First-principles data

We ran PBEsol0 on tetragonal In5GaAs6 (P-4m2, #115) (P = 0.5 GPa) and found that its theoretical smallest direct gap is 1.105 eV.
We ran HSE06@PBE on MgCd2ZnTe4 (Cm) (+3% shear strain between [100] and [010]) and found that its theoretical smallest direct gap is 1.811 eV.
When ZrO2 (monoclinic, P21/c) is measured, the smallest direct gap is 5.3 eV (electron energy loss spectroscopy). When polar orthorhombic ZrO2 is calculated with PBE0@PBE, the theoretical smallest direct gap is 6.750 eV.
We ran LAK on orthorhombic ordered Sn0.125Si0.875 (Amm2, #38) ((001) biaxial strain, ε = +2%) and found that its theoretical smallest direct gap is 0.836 eV.
As measured, unstrained GaAs (cubic, F-43m) has a band gap of 1.42 eV (direct). We ran PBE on GaAs (F-43m) (on the lattice of GaP) and found that its theoretical smallest direct gap is 1.063 eV.
Measurements on unstrained WO3 (P21/c) find a smallest direct gap of 3.5 eV (direct optical gap, photoelectrochemical). We ran LDA on ReO3-type WO3 ((110) biaxial strain, ε = +1.6%) and found that its theoretical smallest direct gap is 1.522 eV.
When an ultrathin sheet of ZnO (isotropic in-plane strain of +3%) is calculated with HSE06@PBE, the theoretical smallest direct gap is 4.419 eV.
In experiments on KSrCO3F (P-6m2), the optical gap is 6.36 eV (single crystal, UV transmission cut-off wavelength). When hexagonal KSrCO3F (P-6m2, #187) is calculated with B3LYP, the theoretical smallest direct gap is 6.062 eV.